Crystal	Symmetry	System	Method	Remark	Result	experimental value
Ru₅Al₂	R-3m	-	SevenNet-0 (machine-learned potential)	-	lowest optical phonon at the zone centre (negative if imaginary) 51.32 cm⁻¹	-
Lu2IrCo	P4/mmm	on the lattice of Sc2IrCo	DFT-PBEsol	-	mean distance to the nearest neighbour 2.723 Å; mean distance from the Lu site to its 8 nearest neighbours 2.723 Å	-
sodium hexafluoroiridate(IV)	P-31m	-	DFT (r2SCAN)	-	volume 13.2 Å³ per atom	-
Mo₅S₆	P-31c	-	OFR2	-	volume 15.3 Å³ per atom	-
Nb₃Cr₂Mo₄	P-3m1	lattice parameters set to Nb₃W₂Mo₄ values	DFT-PBEsol	doubtful	density of states within about 0.2 eV of the Fermi level 0.664 states/eV per atom	-
CsHSb₂MoO₉	P2₁/c	lattice parameters set to CsHP₂MoO₉ values	mBEEF	-	theoretical smallest direct gap 2.546 eV	-
ZnCd3Ta2Pd18	I4mm	-	PET-OMAD-S (machine-learned potential)	-	lowest optical phonon at the zone centre (negative if imaginary) 61.74 cm⁻¹	-
Ga₆Te₂Se₃S	P3m1	-	rev-vdW-DF2	-	elastic constant C13 11.52 GPa; elastic constant C33 32.40 GPa; elastic constant C44 10.55 GPa; Poisson's ratio (Hill average) 0.239	-
Lu₃NiGa₂In₃	P-62m	lattice parameters set to Lu₃NiGa₂Al₃ values	DFT-PBEsol	-	density of states within about 0.2 eV of the Fermi level 0.236 states/eV per atom	-
CeY3Rh4P4	C2	+2% biaxial strain in the (001) plane	DFT-PBEsol	doubtful: the average over energy may be far from the value at the Fermi level itself, and can even change the other way	density of states within about 0.4 eV of the Fermi level 0.951 states/eV per atom	-
IrCoPbO6	P-31c	-	MACE-MPA-0 (machine-learned potential)	-	volume 12.8 Å³ per atom	-
Y2NiGe6	Amm2	-	r2SCAN-L	doubtful: the k-mesh, or the interpolation on it, may be too coarse	density of states within about 0.2 eV of the Fermi level 0.255 states/eV per atom	-
Cd₂ZnSe₃	P3m1	-	revPBE0	-	theoretical smallest direct gap 2.423 eV	Cd2ZnSe3 (alloy, P63mc): band gap = 1.99 eV (295 K, photoluminescence)
K₂NaYCl₆	R-3	(0001) in-plane biaxial strain of -3%	DFT (r2SCAN)	-	median energy of the optical transitions 10.26 eV; energy relative to the unstrained cell 6.827 meV/atom; mean in-plane stress, positive in tension -1.169 GPa	-
Hf₂IrGa₃	R-3m	-	HSEsol	-	density of states within about 0.2 eV of the Fermi level 0.363 states/eV per atom	-
Ti₄Ru₂NiAl₉	P4mm	+2% uniaxial strain parallel to [001]	DFT (r2SCAN)	-	volume 14.8 Å³ per atom	-
UHg₂	P6/mmm	-	DFT (r2SCAN)	-	magnetic moment 1.12 μB per atom	-
Hg₂PbSiAs₄	I-42m	-	MVS	-	density of states within about 0.2 eV of the Fermi level 0.100 states/eV per atom	-
CaB2GeO6	R-3	-	AK13	-	electron effective mass 1.47 electron masses	-
Fr₄ZnP₂	R-3m	-	DFT (r2SCAN)	-	volume 45.4 Å³ per atom	-
PtPd₃Ga₄	R3	-	hybrid DFT (HSE06)	-	theoretical band gap 0.00 eV	-
Mg₂CoAl	P6₃/mmc	-	DFT-PBEsol	-	formation energy -0.06 eV per atom	-
Ba₂IrPtSe₆	Fm-3m	pressure: 2 GPa	DFT-PBEsol	-	density of states within about 0.2 eV of the Fermi level 1.044 states/eV per atom	-
Hf₂ZrSe₆	R-3	-	evGW0@r2SCAN	-	theoretical smallest direct gap 2.088 eV	-
ordered Ga₀.₆Al₀.₄P₀.₈Sb₀.₂	R3m	-	DFT-PBEsol	-	shear modulus (Hill average) 40.07 GPa; Young's modulus (Hill average) 101.8 GPa; elastic constant C11 130.2 GPa; elastic constant C12 48.00 GPa; elastic constant C13 39.55 GPa; elastic constant C33 151.9 GPa	-
Rb₂PtBrCl₂I	Amm2	-	hybrid DFT (HSE06)	-	theoretical smallest direct gap 2.758 eV	-
TaMoFe₄	P-3m1	(0001)-plane biaxial strain: +2.4%, cell clamped out of plane	DFT-PBEsol	doubtful	mean distance to the nearest neighbour 2.474 Å; shortest distance from Mo to its first shell of neighbours 2.710 Å; longest distance from Mo to its first shell of neighbours 2.888 Å	-
W2ZrS5Te	P3m1	-	vdW-DF2	-	density of states within about 0.2 eV of the Fermi level 0.253 states/eV per atom	-
Zn₄SbP₃Cl₄	Cm	-	PET-OMAD-S+D3(BJ) (machine-learned potential)	-	shear modulus (Hill average) 18.58 GPa; Young's modulus (Hill average) 46.11 GPa; Poisson's ratio (Hill average) 0.241	-
K₂PdHg₂Cl₈	C2/m	-	DFT (r2SCAN)	-	hole mass (harmonic mean over directions) 3.986 m_e	-
Sn3Te4	R-3m	+1.5% biaxial strain in the (0001) plane, other dimensions held	hybrid DFT (HSE06)	-	theoretical band gap 0.00 eV	-
Pd3Pb4	R-3m	-	PET-MAD-S 1.6 (machine-learned potential)	-	volume 23.7 Å³ per atom	-